Simulation summary

Crystal; Space group; Functional; Volume per atom [Å^3/atom]; expt.
TiBr₂I; Ama2, #40; rVV10; 31; -
CsTl2NbTe3Se; Cm; PET-OMat-S (machine-learned potential); 40; -
RuPt₂; I4/mmm, #139; r²SCAN; 15; -
La₂AgF₈; C2/m, #12; SevenNet-l3i5 (machine-learned potential); 17; -
RuCo6; R-3; PBEsol; 11; -
hcp palladium; -; PBEsol; 15; Pd (Fm-3m): volume 14.75 Å³/atom (diffraction)
Sc6BiSb3Te2; C2; r²SCAN; 26; -
Mg₄Cu₃Ge; C2/m, #12; PET-OMat-S (machine-learned potential); 16; -
AgAuIn₄; I422, #97; SG4; 22; -
K₂AgCoH₆; P3̄m1, #164; PET-OMat-S (machine-learned potential); 14; -
ZrNiSi; P4/nmm, #129; r²SCAN; 15; -
Cs₂H₂SSe; P1̄, #2; r²SCAN; 33; -
rock-salt titanium carbide; Fm3̄m, #225; WC; 10; volume 10.13 Å³/atom (diffraction)
Zr₂CoGa; P2₁/m, #11; PET-OMat-S (machine-learned potential); 18; -
Na2AlScTe4; P2/m; HSE06; 28; -
SrMg₅Te₆; C2/m, #12; r²SCAN; 28; -
GaMgBi2; P4/mmm; PBEsol; 26; -
IrPt2Sn4; R-3m; PBEsol; 21; -
NaTaN₂; I4̄2d, #122; r2SCAN+D3(BJ)-ATM; 15; -
ScSnO₂; R3̄m, #166; r²SCAN; 15; -
CdHg₅Te₆; P31m, #157; Stillinger-Weber (force field); 34; -
AuAgBiSe₃; P2₁/m, #11; PET-OMAD-S (machine-learned potential); 23; -
HoFe3BC; P63/mmc; PBEsol; 10; -
W₄Ir₅Zn; P4/mmm, #123; r²SCAN; 15; -
Pt₂NiCuAl₆; P3m1, #156; SevenNet-0 (machine-learned potential); 15; -
BaPdO₃; P6₃mc, #186; BLYP; 16; -
Pt4Au4MgAg7; R3m; PBEsol; 16; -
ordered TiNiGe₀.₅Si₀.₅; Pmc2₁, #26; PBEsol; 13; -
ordered Sr₀.₅Ca₀.₅BiO₃; R3, #146; HSE06; 15; -
Ru₆Co₈CuAg; P1, #1; PBEsol; 12; -
BaPdAgZn; R3m; AM05; 24; -
AgZn2BO4; I-42m; MACE-MPA-0 (machine-learned potential); 11; -